Calculated properties

BLYP gives scheelite-type NaIO4 a volume of 15.8 Å³ per atom. In experiments on it, the volume is 14.18 Å³/atom (diffraction).

AM05 gives L12 Ni3Si a lattice constant a of 3.457 Å. Measurements on it find a = 3.504 Å.